Simulation summary

## AgAuCa (Imma), using the CaRhAg cell parameters
r²SCAN results
bulk resistivity at room temperature: 15.3 μΩ·cm

## AlRuAs (P4/nmm)
PBEsol results
bulk resistivity at room temperature: 38.7 μΩ·cm

## TiZr2Al (I4/mmm)
r²SCAN results
bulk resistivity at room temperature: 45.8 μΩ·cm

## Zn2CuY3 (P4/mmm)
r²SCAN results
bulk resistivity at room temperature: 50.7 μΩ·cm

## D019 Ir3W
PBEsol results
bulk resistivity at room temperature: 16.3 μΩ·cm

## CaAu5 (P6/mmm)
r²SCAN results
bulk resistivity at room temperature: 15.1 μΩ·cm

## cubic ReO3, +1% [111] uniaxial strain
r²SCAN results
bulk resistivity at room temperature: 6.1 μΩ·cm
measured: unstrained ReO3 (Pm-3m): resistivity = 6.95 μΩ cm (300 K)

## NiPtSi2 (Pmn21)
r²SCAN results
bulk resistivity at room temperature: 15.9 μΩ·cm

## SrNiSn3 (I4mm)
r²SCAN results
bulk resistivity at room temperature: 21.2 μΩ·cm

## Al5TaTi2 (Pmm2)
PBEsol results
bulk resistivity at room temperature: 18.7 μΩ·cm

## TiZr2In (P4/mmm)
PBEsol results
bulk resistivity at room temperature: 42.8 μΩ·cm

## Al3CuMg3Ge2 (P-62m)
r²SCAN results
bulk resistivity at room temperature: 21.8 μΩ·cm